Computed values

At the GGA-PBEsol level, Rh6NbHf (space group No. 123) shows an incompressibility of 264 GPa.
At the PET-OMAD-S (machine-learned potential) level, orthorhombic SnS (space group No. 62) (remark: doubtful: it relaxed to a cell whose proportions differ from the given one's by over 8%) shows a cell volume per atom of 23 Å3/atom. Measurements on SnS (Pnma) find a volume of 24.54 Å³/atom (diffraction).
At the vdW-DF level, Zn2MgO3 (space group No. 156) shows a computed VBM–CBM gap of 1.5 eV. Experiment gives Zn2MgO3 (alloy, P63mc) a band gap of 3.99 eV (film, optical transmission).
At the GGA-PBEsol level, Si2C (space group I-4m2) shows a density of states within about 0.2 eV of the Fermi energy of 0.228 states/eV per atom.